MACE-MPA-0 (machine-learned potential) run on BaSrHf2O6 (space group Pmm2) finished: volume = 14.5 Å³ per atom
GGA-PBE run on BSi2Ti6 (space group P-62m, no. 189) finished: volume = 14.7 Å³ per atom; vs lab value: volume = 14.86 Å³/atom (diffraction)
PET-MAD-S 1.6 (machine-learned potential) run on Al3AsNSb (space group P3m1, no. 156) (remark: without LO-TO splitting) finished: highest zone-center phonon = 727 cm⁻¹
GGA-PBEsol run on Hf2TiC3 (space group P-3m1) finished: volume = 11.5 Å³ per atom
GGA-PBEsol run on AlC2Cr4Sn (space group P-6m2, no. 187), biaxial ε∥ = +1.2%, (0001) plane finished: volume = 11.8 Å³ per atom
GGA-PBEsol run on Bi2FeO6Ru (space group R3, no. 146), biaxial ε∥ = +1%, (0001) plane finished: density of states at the Fermi level = 0.559 states/eV per atom, largest spin moment on one atom = 3.605 μB, energy relative to the unstrained cell = 1.711 meV/atom, mean in-plane stress, positive in tension = 2.441 GPa
GGA-PBEsol run on CdHgTe3Zn (space group P3m1, no. 156), biaxial ε∥ = -2.4%, (0001) plane (remark: without LO-TO splitting) finished: highest zone-center phonon = 182 cm⁻¹
r2SCAN+rVV10 run on mercury(I) sulfate (Hg2SO4) (space group P2/c, no. 13), biaxial ε∥ = -2%, (001) plane finished: electron effective mass = 0.39 electron masses
r²SCAN run on HfO4Ti (space group F-43m, no. 216), biaxial ε∥ = -0.5%, (001) plane finished: volume = 26.9 Å³ per atom
PET-OMAD-S (machine-learned potential) run on β-Sn (space group I41/amd), -2.4% uniaxial strain along [110], other dimensions held finished: lowest optical phonon at the zone centre (negative if imaginary) = 42.66 cm⁻¹
GGA-PBEsol run on NbO8Ta3 (space group Immm, no. 71), at the lattice parameters of NbV3O8 finished: density of states within about 0.4 eV of the Fermi level = 0.455 states/eV per atom
LDA (VWN) run on lithia (Li2O) (space group Pn-3m, no. 224) finished: calculated smallest direct gap = 3.362 eV
rev-vdW-DF2 run on CrMoTe4 (space group P-6m2, no. 187), +0.75% [11-20]/[1-100] shear strain finished: magnetic moment = 0.34 μB per atom
r²SCAN run on CoRhRu2 (space group Pmm2, no. 25) (remark: not the ground state) finished: density of states within about 0.2 eV of the Fermi level = 1.068 states/eV per atom, mean Fermi velocity = 3.595 10⁵ m/s, spin polarisation near the Fermi level = 13.79 %, largest spin moment on one atom = 1.753 μB
r²SCAN run on B2 ruthenium monosilicide finished: volume = 12.4 Å³ per atom
PBE+D3(BJ) run on ReS2Te2V (space group P-6m2, no. 187) finished: formation energy = -0.29 eV per atom
GGA-PBEsol run on CHfNTi (space group P4/mmm, no. 123), (100) in-plane biaxial strain of -2.4%, no out-of-plane cell relaxation finished: density of states within about 0.2 eV of the Fermi level = 0.284 states/eV per atom, mean Fermi velocity = 6.849 10⁵ m/s, energy relative to the unstrained cell = 28.77 meV/atom, mean in-plane stress, positive in tension = -18.56 GPa
GFN1-xTB (tight binding) run on Ge4Si3Sn (space group I-42m, no. 121) finished: volume = 24.0 Å³ per atom
GGA-PBE run on Li16N8Nb2O (space group R-3, no. 148), (0001) in-plane biaxial strain of +1.6%, no out-of-plane cell relaxation finished: electron effective mass = 1.05 electron masses
r²SCAN run on magnesium cobaltite (MgCo2O4) (space group Pmmn, no. 59), biaxial ε∥ = -2.4%, (100) plane finished: energy relative to the unstrained cell = 13.67 meV/atom, mean in-plane stress, positive in tension = -9.939 GPa
GGA-PBEsol run on AlAsGaP (space group Pmc2_1, no. 26), +3.6% [001]/[010] shear strain finished: calculated band gap = 1.00 eV
GGA-PBE run on KMnS2 (space group C2/c, no. 15), -0.8% [100] uniaxial strain finished: volume = 24.8 Å³ per atom
DFT-LDA run on rock-salt RbH (space group Fm-3m), -1% biaxial strain in the (001) plane finished: hole mass (harmonic mean over directions) = 0.745 m_e, energy relative to the unstrained cell = 0.696 meV/atom, mean in-plane stress, positive in tension = -0.419 GPa
HSE06@PBE run on Ag3BrCl2IRb (space group P4/mmm, no. 123) finished: calculated band gap = 1.67 eV
GGA-PBEsol run on Cd2SSe (space group P3m1, no. 156), at the lattice parameters of Hg2SSe finished: mean distance to the nearest neighbour = 2.573 Å, mean distance from the Cd site to its 4 nearest neighbours = 2.601 Å
DFT-LDA run on rock-salt silver(I) chloride (space group Fm-3m, no. 225) finished: volume = 19.1 Å³ per atom; vs lab value: volume = 21.33 Å³/atom (diffraction)
GGA-PBE run on germanium monoselenide (GeSe), freestanding sheet (remark: doubtful) finished: electron affinity = 3.78 eV
r²SCAN run on B4ThTi (space group Cmmm, no. 65) (remark: without LO-TO splitting) finished: highest zone-center phonon = 838 cm⁻¹
PBE+U run on Ba3Mn2O5 (space group Immm, no. 71) finished: formation energy = -2.46 eV per atom
SCAN run on GeBi2Te4, sheet, -1% uniaxial strain along a shortest lattice vector (remark: doubtful) finished: electron affinity = 4.29 eV
GGA-PBEsol run on HfS2 (space group Fd-3m) finished: bulk modulus = 46 GPa; vs lab value: HfS2 (P-3m1): bulk modulus = 31.9 GPa
MACE-MPA-0 (machine-learned potential) run on Bi2Ca2O5 (space group P2_1/c, no. 14) finished: lowest optical phonon at the zone centre (negative if imaginary) = -104.3 cm⁻¹